Computed values

crystal	symmetry	system	theory	remark	result	experiment
orthorhombic Ru2CoCu	Pmmm	-	MACE-MPA-0 (machine-learned potential)	-	atomic volume 12.6 Å³/atom	-
3C-SiC	-	-	DFT (LDA)	doubtful: it includes the strain energy of another functional's geometry	relative total energy (R3m phase taken as zero) -594.9 meV atom⁻¹	-
trigonal HgZn2S3	P3m1	+1% (0001) biaxial strain, out-of-plane dimension fixed	DFT-PBEsol	-	hole effective mass mh* harmonically averaged over directions 0.285 mₑ; strain-induced change in total energy 1.724 meV atom⁻¹; average of the two in-plane principal stresses (tension taken as positive) 1.453 GPa	-
rhombohedral ScInN2	R-3m	+3% [0001] uniaxial strain	DFT-PBE	-	atomic volume 12.5 Å³/atom	-
rhombohedral MoIr	R-3m	-	DFT-PBEsol	-	atomic volume 14.6 Å³/atom	MoIr (Pmma): volume = 14.64 Å³/atom (diffraction)
tetragonal CdCuO2	P4/mmm	-	MACE-MPA-0 (machine-learned potential)	-	atomic volume 12.0 Å³/atom	-
Zn8S5Se3	P3m1	+3% biaxial strain in the (0001) plane	PBE+D3(BJ)	-	strain-induced change in total energy 15.73 meV atom⁻¹; average of the two in-plane principal stresses (tension taken as positive) 3.907 GPa	-
L10 PdPt	-	-	DFT (LDA)	-	ρ 17.28 g/cm^3; nearest-neighbor distance averaged over all atoms 2.735 Å	-
RhCo	R-3m	-	DFT-PBE	-	near-Fermi-level density of states (DOS, window half-width ≈ 0.4 eV) 1.407 states/eV per atom; maximum site-projected spin moment 1.853 Bohr magnetons	-
2H-SnS2	P-3m1	-3.6% biaxial strain in the (0001) plane	PET-OMat-S+D3(BJ) (machine-learned potential)	-	strain-induced change in total energy 31.10 meV atom⁻¹; average of the two in-plane principal stresses (tension taken as positive) -6.259 GPa	-
cubic KMnF3	-	-	DFT-PBE	-	θD^el 383.4 K	Debye temperature = 408.7 K (cubic perovskite, 298 K, from elastic constants, from room-temperature elastic constants, Hill average, ultrasonic pulse)
corundum-type Mn2O3	-	-	DFT-PBE	-	near-Fermi-level density of states (DOS, window half-width ≈ 0.2 eV) 0.578 states/eV per atom; maximum site-projected spin moment 3.480 Bohr magnetons	Mn2O3 (Pbca): ordered moment = 3.5 μB (for Mn, 2 K, neutron powder diffraction)